cubic InMgSrLa (F4̄3m, no. 216) was studied in HSE06 (remark: doubtful: it includes the strain energy of another functional's geometry), where its formation energy equals -0.35 eV/atom.

Within SevenNet-0 (machine-learned potential), Sc2SiAl (Pmma) (remark: doubtful: it relaxed to a cell whose proportions differ from the given one's by over 8%) is found to have a lowest ω_opt(Γ) (< 0 if imaginary) of 15.69 cm⁻¹.

CuAu2In (P4/mmm) was studied in vdW-DF-C09, where its D(E) averaged from about 0.2 eV below to about 0.2 eV above EF equals 0.281 states/eV per atom and its average Fermi velocity equals 12.11 10⁵ m/s.

tetragonal CoRhYP₂ (I4̄m2, no. 119) (at the lattice parameters of CaRhCoP₂) was studied in PBEsol+DMFT, where its largest persistent d-electron local moment in the paramagnet equals 0.550 μ_B, its instantaneous d-shell moment (maximum over sites) equals 1.448 μ_B and its QP mass enhancement equals 1.718.

NaLiCdSiS2Se2 (P1) was studied in PET-MAD-S 1.6 (machine-learned potential), where its formation energy equals -1.01 eV/atom.

Within PBEsol, monoclinic AgYSe₂ (C2/m, no. 12) (+1% biaxial strain in (010), no Poisson relaxation) is found to have an ε(0) of 15.5.

Within r2SCAN, rhombohedral HfZnN₂ (R3̄m, no. 166) is found to have a lowest ω_opt(Γ) (< 0 if imaginary) of 53.05 cm⁻¹.

Within PBEsol, zinc-blende CdS (F-43m) (+2.4% uniaxial strain along [111]) (remark: without LO-TO splitting) is found to have a highest optical phonon frequency at Γ of 229 cm⁻¹. Measurements on CdS (F-43m) find a highest zone-centre phonon of 246 cm⁻¹ (film, 4.1 nm, 100 K, in situ resonant Raman).